First-principles data

- BST 50/50 (I4mm, tetragonal): G0W0 with spin-orbit coupling calculated band gap E_g 3.56 eV [measured: Ba0.5Sr0.5TiO3 (alloy, Pm-3m): optical gap = 3.05 eV (film, spin-coated at 5500 rpm on Si, annealed at 850 C, Tauc plot from reflectance)]
- Zn₄Sn₃RuP₁₆O₄₈ (P1, triclinic): DFT-HSE06 calculated band gap E_g 3.96 eV
- Nd2MnRhO6 (P21/c): DFT-HSE06 (remark: 4f levels left out) calculated band gap E_g 1.98 eV
- strontium metagermanate (P1̄, triclinic): DFT-HSE06 calculated band gap E_g 5.15 eV [measured: SrGeO3 (cubic perovskite, Pm-3m): band gap = 2.7 eV]
- SrCaLaSbO₆ (P1̄, triclinic): DFT-r2SCAN calculated band gap E_g 4.32 eV
- scheelite-type sodium rhenate(VII): DFT-HSE06 calculated band gap E_g 5.41 eV
- ordered Mg₀.₅Zn₀.₅S (P4̄m2, tetragonal): DFT-HSE06 calculated band gap E_g 3.85 eV
- Y₈Sc₂₃RuO₄₈ (P2, monoclinic): DFT-HSE06 calculated band gap E_g 2.75 eV
- ZrAuIn (F4̄3m, cubic): DFT-HSE06 calculated band gap E_g 0.68 eV
- BaAu₃Ga₂ (Cmcm, orthorhombic): DFT-r2SCAN calculated band gap E_g 0.00 eV
- Ba₄ZrTi₃O₁₂ (I4mm, tetragonal): DFT-HSE06 calculated band gap E_g 3.58 eV
- Mg₂CdO₃ (Immm, orthorhombic): DFT-HSE06 calculated band gap E_g 3.30 eV